PBE predicts that Li$_{2}$GaAlO$_{4}$ (No. 12) (under biaxial strain of +1% in the (001) plane) has a volume of 8.8 Å³ per atom.

PBEsol predicts that InN (No. 216) (under uniaxial strain of +2% in the [111] direction) (remark: without LO-TO splitting) has a top optical phonon of 445 cm⁻¹. Experimentally, InN (F-43m) has a highest zone-centre phonon of 457 cm⁻¹ (film, Raman scattering).

GFN1-xTB (tight binding) gives CSi$_{5}$N$_{8}$ (No. 216) (remark: without LO-TO splitting) a top optical phonon of 886 cm⁻¹.

PBE predicts that Li$_{2}$NbTaO$_{6}$ (No. 146) has a volume of 11.5 Å³ per atom.

HSE06@PBE gives Mo4SSe7 (P3m1) (+2% biaxial strain in the (0001) plane, other dimensions held) a calculated band gap of 0.75 eV.

PBEsol gives Sr$_{2}$N (No. 166) a density of states within about 0.2 eV of the Fermi level of 0.328 states/eV per atom and a mean Fermi velocity of 4.583 10⁵ m/s.

PBEsol gives M'-YTaO4 (P2/c) a calculated band gap of 3.97 eV. As measured, YTaO4 (P2/c) has an optical gap of 5.1 eV (at an unstated temperature, from absorption and luminescence, on a powder).

PW91 predicts that a nanosheet of ordered W$_{0.5}$Mo$_{0.5}$O$_{3}$ (uniaxial strain of -1.2% parallel to the shortest primitive vector) has a calculated band gap of 1.17 eV.

PET-OMAD-S (machine-learned potential) gives WO$_{3}$ (No. 221) (-3% biaxial strain in (110), no Poisson relaxation) (remark: without LO-TO splitting) a top optical phonon of 736 cm⁻¹.

PBEsol predicts that LuRe$_{6}$Sn$_{6}$ (No. 191) has an energy of formation of 0.21 eV per atom.

PBE predicts that HfZr3O8 (Amm2) (+2.25% uniaxial strain along [010]) has an energy relative to the unstrained cell of 3.464 meV/atom and a uniaxial stress, positive in tension of 4.375 GPa.

PBEsol gives TaNb$_{5}$AsP$_{5}$ (No. 8) an energy of formation of -1.04 eV per atom.